Simulation summary

## elpasolite (dipotassium sodium aluminum hexafluoride), (111) in-plane biaxial strain of +2%
r2SCAN meta-GGA results
total (electronic + ionic) dielectric constant: 7

## BrMg2P in P-6m2, #187
DFT (PBEsol) results
remark: doubtful
total (electronic + ionic) dielectric constant: 12

## alpha-quartz SiO2 in P3221, +3% biaxial strain in the (0001) plane
r²SCAN+D3(BJ)-ATM results
total (electronic + ionic) dielectric constant: 4
expt.: unstrained SiO2 (quartz, P3121): static permittivity 4.5 (approximate)

## Sc3In2N5 in C2/m
DFT (PBE) results
total (electronic + ionic) dielectric constant: 52

## LaScBi2O6 in R3
DFT (PBE) results
total (electronic + ionic) dielectric constant: 43

## Li3BiTe3 in R3c
DFT (PBEsol) results
total (electronic + ionic) dielectric constant: 14

## GaN2Sc in R-3m, #166, (10-10) in-plane biaxial strain of -0.5%
DFT (PBE) results
total (electronic + ionic) dielectric constant: 52

## GeLa2O7Si in Cm, #8
DFT (PBEsol) results
total (electronic + ionic) dielectric constant: 12

## SrSe2 in I4/mcm
DFT (PBEsol) results
total (electronic + ionic) dielectric constant: 12

## matlockite-type ClFSr in P4/nmm, #129, +3% strain applied along the [100] axis
DFT (PBEsol) results
total (electronic + ionic) dielectric constant: 9
expt.: unstrained ClFSr (P4/nmm): static permittivity 8.2 (in the basal plane)

## titanium(IV) oxide in Pnma, #62, sheared by +2.25% between the [100] and [010] axes
r2SCAN meta-GGA results
total (electronic + ionic) dielectric constant: 13
expt.: unstrained TiO2 (rutile, P42/mnm): static permittivity 100 (298 K)

## CdK2O6Se2 in R-3m, #166, at the lattice parameters of Rb2CdSe2O6
DFT (PBEsol) results
total (electronic + ionic) dielectric constant: 14

## 2H-tungsten(IV) selenide in P6_3/mmc, #194, (0001) in-plane biaxial strain of +3%
PBE+D3(BJ) results
remark: doubtful
total (electronic + ionic) dielectric constant: 14
expt.: unstrained WSe2 (P63/mmc): static permittivity 16 (in the basal plane)

## GeO4Ti in P2_1/c, #14, uniaxially strained by -4.5% along [100], zero transverse strain
DFT (PBEsol) results
remark: doubtful
total (electronic + ionic) dielectric constant: 79

## N2Sr2Zn in I4/mmm, #139, (100) in-plane biaxial strain of -1%
DFT (PBEsol) results
remark: doubtful
total (electronic + ionic) dielectric constant: 17

## cubic zinc telluride, (111) in-plane biaxial strain of -1%
DFT (PBE) results
remark: doubtful
total (electronic + ionic) dielectric constant: 12
expt.: unstrained ZnTe (F-43m): static permittivity 10.1